Simulation summary

PBE gives orthorhombic ordered NbAs₀.₅P₀.₅ (Imm2, no. 44) a volume of 17.0 Å³ per atom.
MACE-MPA-0 (machine-learned potential) gives rhombohedral ScInAl₂O₆ (R3, no. 146) a shear modulus (Hill average) of 96.72 GPa, a Young's modulus (Hill average) of 243.8 GPa, an elastic constant C11 of 356.2 GPa, an elastic constant C12 of 151.8 GPa, an elastic constant C13 of 85.99 GPa and an elastic constant C33 of 228.1 GPa.
PET-OMat-S (machine-learned potential) gives monoclinic VCuBr₂F (P2/m, no. 10) a volume of 21.5 Å³ per atom.
PBEsol gives Ti2HfO5 (Cm) (-1.2% biaxial strain in the (001) plane) a density of states within about 0.4 eV of the Fermi level of 0.322 states/eV per atom, an energy relative to the unstrained cell of 3.875 meV/atom and a mean in-plane stress, positive in tension of -4.588 GPa.
PBE0@PBE predicts that rhombohedral B₆N₅Sb (R32, no. 155) has a theoretical smallest direct gap of 2.258 eV.
PBE gives rhombohedral WHfCAl (R3m, no. 160) an elastic Debye temperature of 340.7 K.
PBEsol gives monoclinic Sn₃GeSi₂N₈ (Pm, no. 6) (biaxial ε_∥ = +1.5%, (001) plane) an energy relative to the unstrained cell of 3.726 meV/atom and a mean in-plane stress, positive in tension of 3.040 GPa.
When In0.5Al0.5P (alloy, F-43m) is measured, the smallest direct gap is 2.69 eV (film, 5 K). GLLB-SC gives tetragonal ordered In₀.₅Al₀.₅P (P4̄m2, no. 115) (ε_biax = +2% in the (001) plane, all other strains zero) a theoretical smallest direct gap of 2.497 eV.
revPBE predicts that rhombohedral ScGa₂AlO₆ (R3, no. 146) has a theoretical band gap of 3.87 eV.
GLLB-SC predicts that monoclinic ordered Sb₂Se₁.₅Te₁.₅ (Pm, no. 6) has a mean electron effective mass of 0.33 electron masses.
PBEsol predicts that MoFeGa (I4mm) (+1.2% uniaxial strain along [001]) (remark: doubtful) has a volume of 13.0 Å³ per atom.
r2SCAN predicts that hexagonal HfWN₂ (P6̄m2, no. 187) (biaxial ε_∥ = +1%, (101̄0) plane) has a volume of 11.1 Å³ per atom.
Stillinger-Weber (force field) gives ZnCd3Se4 (P-43m) a volume of 26.4 Å³ per atom.
MACE-MPA-0 (machine-learned potential) predicts that monoclinic CoNiGeSi (P2₁/m, no. 11) (biaxial ε_∥ = -2%, (010) plane) has a volume of 12.6 Å³ per atom.
LDA gives trigonal ordered AlSe₀.₅S₀.₅ (P3̄m1, no. 164) (constrained to the Ga₂SeS lattice) a theoretical smallest direct gap of 2.108 eV.
PBE gives orthorhombic GaCl₂ (Pnna, no. 52) (ε_biax = +3% in the (001) plane, all other strains zero) a mean electron effective mass of 1.17 electron masses.
PBE predicts that tetragonal Be₁₂Ni (I4/mmm, no. 139) has a density of 2.597 g/cm³, a mean distance to the nearest neighbour of 2.138 Å, a lattice constant a of 7.179 Å, a lattice constant c of 4.140 Å and a mean distance from the Ni site to its 20 nearest neighbours of 2.633 Å.
PBE gives monoclinic TaMoC₂ (C2/m, no. 12) (constrained to the TaNbC₂ lattice) (remark: doubtful) a density of states within about 0.4 eV of the Fermi level of 0.451 states/eV per atom.
rev-vdW-DF2 gives 3R-MoSSe a mean electron effective mass of 0.64 electron masses.
MACE-MPA-0 (machine-learned potential) predicts that rutile TiO₂ (P4₂/mnm, no. 136) (remark: doubtful) has an energy relative to the Pnma structure of 34.70 meV/atom.
Experimentally, HfO2 (phase not stated) has a band gap of 5.6 eV (approximate, gate dielectric). HSEsol predicts that fluorite HfO₂ has a theoretical band gap of 5.37 eV.
MS2 gives trigonal ordered Si₁.₅Ge₀.₅C (P3m1, no. 156) (under an applied pressure of 2 GPa) (remark: doubtful: the average over energy may be far from the value at the Fermi level itself, and can even change the other way) a density of states within about 0.4 eV of the Fermi level of 0.201 states/eV per atom.
r2SCAN+rVV10 predicts that hexagonal WReTe₄ (P6̄m2, no. 187) (under an applied pressure of 1.5 GPa) has a lattice constant a of 3.591 Å, a lattice constant c of 13.53 Å, a density of 9.679 g/cm³, a mean distance to the nearest neighbour of 2.701 Å, a shortest distance from Te to its first shell of neighbours of 2.671 Å and a longest distance from Te to its first shell of neighbours of 2.730 Å.
PBEsol gives hexagonal Eu₂AgCuAs₂ (P6̄m2, no. 187) a formation energy of -0.83 eV per atom.